D024 HfPd3 (P63/mmc): theory against experiment

Lattice constant a. Calculations give 5.759 Å with BLYP, 5.653 Å with optB88-vdW, 5.7 Å with revPBE, 5.537 Å with LDA, 5.66 Å with PBE, 5.589 Å with OFR2, 5.621 Å with PBE0, 5.536 Å with HSE06+D3, 5.819 Å with vdW-DF2, 5.696 Å with BEEF-vdW, 5.62 Å with r2SCAN, 5.591 Å with r²SCAN+D3, 5.62 Å with HSE06 and 5.587 Å with PBEsol. Experiment gives 5.595 Å (diffraction) and 5.593 Å (D0_24).